Compound  Symmetry  System  Method  Remark  Maximum zone-center phonon frequency (no LO-TO splitting) [1/cm]  observed
AlMoW₄  P4/mmm  -  HSE06  without LO-TO splitting  353  -
pyrite-type magnesium fluoride  -  external pressure of 8 GPa  PBEsol  without LO-TO splitting  506  MgF2 (rutile, P42/mnm) at ambient pressure: highest zone-centre phonon 511.2 cm⁻¹ (single crystal, 300 K, Raman spectroscopy)